First-principles data

Compound & Space group & Case & Method & Result & measured \\
\hline
ordered In$_{0.2}$Al$_{0.8}$As$_{0.2}$Sb$_{0.8}$ & R3m & - & DFT (r2SCAN) & E$_f$ -0.29 eV atom⁻¹ & - \\
ordered In$_{0.25}$Ga$_{0.75}$N & R3m & strained +0.75% in shear between [1-100] and [11-20] & hybrid DFT (HSE06) & calculated VBM–CBM gap 1.74 eV & In0.25Ga0.75N (alloy, wurtzite, P63mc): band gap 2.71 eV (film, spectroscopic ellipsometry) \\
AlB2-type ZrB$_2$ & - & strained +4.5% in shear between [0001] and [1-100] & PET-MAD-S 1.6 (machine-learned potential) & min. optical phonon freq. at Γ (imag. as negative) 393.5 cm-1 & - \\
Cs$_2$ThPbS$_4$ & P2/m & - & DFT (r2SCAN) & static k value 18.2 & - \\